formula	symmetry	case	experiment	functional	calculated band gap Eg [eV]
Lu3As2S	P-3m1	-	-	r2SCAN	0.00
Zr3IrAu2Zn3	P-62m	constrained to the Zr3IrNi2Zn3 lattice	-	HSE06	0.00
monoclinic Ga2S3	-	uniaxially strained by -1% along [010]	unstrained Ga2S3 (Cc): band gap = 3.2 eV	PBEsol	1.76
w-BAs	-	under biaxial strain of +1% in the (10-10) plane	unstrained BAs (zincblende, F-43m): band gap = 1.82 eV	DD-r2SCANH	1.70
TeCl3	Cm	at a pressure of 4 GPa	-	HSE06+D3	3.63
Sr2OTe	P4/nmm	constrained to the Ba2OTe lattice	-	GW (G0W0@HSE06)	3.60
TiMo4AlC2	P-6m2	constrained to the TiNb4AlC2 lattice	-	HSE06	0.00
TiPd2O6	P-31m	-	-	PBE0	2.88
PtNiGe2Si2	R-3m	-	-	HISS	0.00
A15 Cr3Ge	-	under biaxial strain of -1% in the (001) plane	unstrained Cr3Ge (A15, Pm-3n): band gap = 0 eV (a metal, no gap)	HSE06	0.00
AlPS3Se	P1	-	-	PBEsol0	3.73
Bi2TlO4F	C2/m	-	-	HSE06	2.64
Cd2Al2Se3Te2	P-3m1	constrained to the Mg2Al2Se3Te2 lattice	-	LDA (VWN)	0.72
Ba2Ag2SeTeBr2	P4mm	-	-	PBEsol	0.99
CaIrO3-type MgGeO3	-	under biaxial strain of -0.5% in the (100) plane	unstrained MgGeO3 (Pbca): optical gap = 5.68 eV (polycrystal, 295 K, diffuse reflectance)	HSE12	5.34
Ba2ZrPbO6	Fm-3m	uniaxially strained by -0.5% along [111]	-	vdW-DF-C09	1.92
Ag2MgSiS3Se	Cm	-	-	HLE16	2.55
HfTiCSi	Pmn2_1	-	-	HSE06	0.00
In2Ga2AsP3	R3m	at 0.5 GPa	-	PBEsol	0.00
In3Ga3S3Te2Se	P31m	-	-	Hartree-Fock	6.47
WN2	Fd-3m	under biaxial strain of +3.6% in the (001) plane	-	DD-r2SCANH	1.06
HfSnO4	Cmmm	under biaxial strain of -1.5% in the (001) plane	-	MVS	3.49
Mg2Pd2Sn	Immm	constrained to the Mg2Pd2Ga lattice	-	HSE06	0.00
BaP	P-62m	-	-	HSE06	1.30